Simulation summary

[DFT (PBEsol)] TiNiGe2 (Pmn21), (100) surface, 3.9 Å film: work function φ = 4.53 eV
[PW91] PtZnGa2Al2 (010) surface (R3m, No. 160), 6.3 Å film: work function φ = 4.48 eV
[PW91] TiSi (Cmmm, No. 65) (remark: doubtful: it includes the strain energy of another functional's geometry): ΔEf = -0.50 eV per atom; vs observed: TiSi (Pnma): formation enthalpy -159 kJ/mol, or -0.824 eV/atom
[r2SCAN meta-GGA] HfZrN2 (P-6m2), P substituting for N (site 2 of 4), 4.17% P: density of states within about 0.4 eV of the Fermi energy = 0.251 states/eV per atom
[DFT (PBEsol)] Ca3Sr (Pm-3m), (111) surface, 12.9 Å film: calculated bandgap = 0.00 eV
[RPBE] Ge3Si3N8 (P-6), neutral N vacancy (next to 3 Si), 28-atom cell (remark: doubtful): net spin magnetic moment per cell = 0.998 Bohr magnetons
[r2SCAN meta-GGA] FeSn2 (101) surface (I4/mcm, No. 140), 8.1 Å film (remark: not the ground state): density of states within about 0.2 eV of the Fermi energy = 0.551 states/eV per atom, spin polarization near EF = -19.20 %, largest single-site spin moment (m_max) = 2.666 Bohr magnetons
[PBE+D3(BJ)] orthorhombic SiP (Cmc21, No. 36): calculated bandgap = 1.02 eV; vs observed: band gap 1.71 eV